- triclinic Ca<sub>5</sub>V<sub>5</sub>O<sub>14</sub> (P1): r2SCAN meta-GGA highest spin magnetic moment among all atomic sites 2.030 Bohr magnetons
- tetragonal HfZrVN<sub>3</sub> (I4mm): r2SCAN meta-GGA (remark: doubtful) highest spin magnetic moment among all atomic sites 1.998 Bohr magnetons
- MnO2 (P42nm): PBEsol+U highest spin magnetic moment among all atomic sites 2.827 Bohr magnetons [observed: MnO2 (P42/mnm): ordered moment 2.34 μB (for Mn)]
- rhombohedral BaPb<sub>3</sub>V<sub>4</sub>O<sub>12</sub> (R-3): r2SCAN meta-GGA highest spin magnetic moment among all atomic sites 0.960 Bohr magnetons